DFT results

epsilon-Fe5Al8 was studied in DFT-r2SCAN, where its E_f equals -0.21 eV/atom.
Within r²SCAN+rVV10, CuMnGaS3 [C2221] is found to have a mass density of 4.10 g/cm³, an energy relative to the most stable decomposition products of 6 meV/atom and an atomisation energy per atom of 4.14 eV/atom.
tetragonal Cu2MgSiSe4 [I-4] (no spin) was studied in DFT-HSE06, where its calculated E_g equals 2.20 eV.
The (100) surface of KAu4Sn2 [I-4c2] was studied in DFT-r2SCAN, where its surface energy equals 0.40 J m⁻².
Sr4Ta3O10 [I4/mmm] was studied in r²SCAN+rVV10, where its modulus of elasticity in shear equals 78 GPa and its modulus of elasticity equals 204 GPa.
rhombohedral Ga2S3 (gallium(III) sulfide) [R-3c] was studied in r²SCAN+rVV10, where its V/N equals 18.0 Å³ per atom. When Ga2S3 (Cc) is measured, the volume is 21.34 Å³/atom (294 K, diffraction).
Within DFT-r2SCAN, rock-salt lanthanum antimonide [Fm-3m] is found to have a B_0 of 55 GPa. In experiments on LaSb (Fm-3m), the bulk modulus is 71.5 GPa (powder, high-pressure X-ray diffraction).
Within r²SCAN+rVV10, BaSrZrSnO6 [F-43m] is found to have a net spin moment of 0.00 μB per atom.
Within DFT-HSE06, monoclinic LaBi3S6 [P2_1/m] is found to have a calculated minimum direct band gap of 2.03 eV and a calculated E_g^SOC of 1.35 eV.
Within r²SCAN+rVV10, monoclinic Ag2CdGeSe4 [Pc] is found to have a modulus of elasticity in shear of 13 GPa and a modulus of elasticity of 35 GPa.
Within r²SCAN0, monoclinic Ca7Mg24CrO32 [C2/m] is found to have a V/N of 10.2 Å³ per atom.
Within DFT-r2SCAN, trigonal Mn4RuSi3 [P-31m] is found to have a net spin moment of 1.66 μB per atom.